Q: What does HSE06 hybrid DFT give for YNiC₂ (Amm2)?
A: The formation energy from the elements is -0.4 eV atom⁻¹.

Task: estimate the r2SCAN meta-GGA result for ZnIn₂GeO₆ (R3).
Answer: formation energy from the elements -1.8 eV atom⁻¹

Q: What does GGA-PBEsol give for CrW₃Cu₄Al₄ (I4mm)?
A: The formation energy from the elements is -0.1 eV atom⁻¹.

Task: estimate the r2SCAN meta-GGA result for ZrAl2Ge (I4/mmm).
Answer: formation energy from the elements -0.5 eV atom⁻¹

Task: estimate the GGA-PBEsol result for ordered InAs₀.₂Sb₀.₈ (R3m).
Answer: formation energy from the elements -0.1 eV atom⁻¹

Q: What does SevenNet-l3i5 (machine-learned potential) give for Be₃CdS₂Se₂ (R3m)?
A: The formation energy from the elements is -0.8 eV atom⁻¹.

Task: estimate the r2SCAN meta-GGA result for HgBeZn₂S₄ (R3m).
Answer: formation energy from the elements -0.8 eV atom⁻¹

Q: What does BEEF-vdW give for RhCu₂Al (F-43m)?
A: The formation energy from the elements is -0.4 eV atom⁻¹.

Task: estimate the DFT-LDA result for La4Pt4MgCd (C2/m) (remark: doubtful: it includes the strain energy of another functional's geometry).
Answer: formation energy from the elements -0.9 eV atom⁻¹

Task: estimate the WC result for ordered V₂Ge₀.₅Si₀.₅N (P-6m2) (remark: doubtful: it includes the strain energy of another functional's geometry).
Answer: formation energy from the elements -0.8 eV atom⁻¹

Q: What does r2SCAN meta-GGA give for VTaO₅ (C2/c)?
A: The formation energy from the elements is -2.8 eV atom⁻¹.

Q: What does HSE06 hybrid DFT give for ordered Sr₀.₅Ca₀.₅SnTe₀.₅S₁.₅ (Pm)?
A: The formation energy from the elements is -1.2 eV atom⁻¹.

Q: What does DFT-LDA give for barium orthosilicate (Ba₂SiO₄) (Fddd) (remark: doubtful: it includes the strain energy of another functional's geometry)?
A: The formation energy from the elements is -3.3 eV atom⁻¹.
In experiments on Ba2SiO4 (Pnma), the formation enthalpy is -2287.8 kJ/mol (298 K).

Task: estimate the HSE06 hybrid DFT result for Sc₂NiAg (P4/mmm) (remark: doubtful: it includes the strain energy of another functional's geometry).
Answer: formation energy from the elements -0.4 eV atom⁻¹

Task: estimate the PET-OMAD-S (machine-learned potential) result for Sc₄YN₅ (Immm).
Answer: formation energy from the elements -2.0 eV atom⁻¹

Q: What does r2SCAN meta-GGA give for Heusler Co₂MnTi (remark: doubtful)?
A: The formation energy from the elements is -0.4 eV atom⁻¹.

Task: estimate the SevenNet-l3i5 (machine-learned potential) result for YNi₃Zn₂ (P6/mmm).
Answer: formation energy from the elements -0.4 eV atom⁻¹

Q: What does PET-OMAD-S (machine-learned potential) give for V₅Pd (Cmmm)?
A: The formation energy from the elements is -0.1 eV atom⁻¹.

Q: What does SevenNet-l3i5+D3(BJ) (machine-learned potential) give for SrSiSO₆ (P312)?
A: The formation energy from the elements is -2.1 eV atom⁻¹.

Task: estimate the DFT-LDA result for ZrHf₂S₂Se₄ (C2) (remark: doubtful: it includes the strain energy of another functional's geometry).
Answer: formation energy from the elements -1.4 eV atom⁻¹

Q: What does r2SCAN+SOC give for B5P3Sb2 (R3m)?
A: The formation energy from the elements is 0.0 eV atom⁻¹.

Q: What does r2SCAN meta-GGA give for AgYAl (P63/mmc)?
A: The formation energy from the elements is -0.4 eV atom⁻¹.

Task: estimate the PET-MAD-S 1.6 (machine-learned potential) result for CuGa₂AsS₂ (I-4m2).
Answer: formation energy from the elements -0.6 eV atom⁻¹

Q: What does GGA-PBEsol give for ordered Cs₂CdSe₀.₅S₁.₅ (Cm)?
A: The formation energy from the elements is -1.0 eV atom⁻¹.

Task: estimate the rMS-RPBEl result for SrRhZn (P4/nmm) (remark: doubtful: it includes the strain energy of another functional's geometry).
Answer: formation energy from the elements -0.2 eV atom⁻¹

Task: estimate the r2SCAN meta-GGA result for CZTS (Cu₂ZnSnS₄) (Pmn2₁).
Answer: formation energy from the elements -0.6 eV atom⁻¹
Experiment gives Cu2ZnSnS4 (I-4) a formation enthalpy of -468 kJ/mol (at 298 K, by reaction calorimetry from simple sulphides).

Q: What does GGA-PBEsol give for BaSrMgB₂O₆ (Cm)?
A: The formation energy from the elements is -2.9 eV atom⁻¹.

Task: estimate the GGA-PBEsol result for SrZrAg2Zn2 (P-3m1).
Answer: formation energy from the elements -0.2 eV atom⁻¹

Task: estimate the DFT-LDA result for ordered Cd₀.₂₅Zn₀.₇₅Se (P-4m2).
Answer: formation energy from the elements -0.6 eV atom⁻¹

Task: estimate the PET-OMat-S (machine-learned potential) result for Li₂YScSe₄ (P2/m).
Answer: formation energy from the elements -1.6 eV atom⁻¹

Q: What does PET-MAD-S 1.6 (machine-learned potential) give for LaAl₃C₃ (P6₃/mmc)?
A: The formation energy from the elements is -0.3 eV atom⁻¹.

Q: What does OFR2 give for Ga₃Al₂N₄P (R3m)?
A: The formation energy from the elements is -0.8 eV atom⁻¹.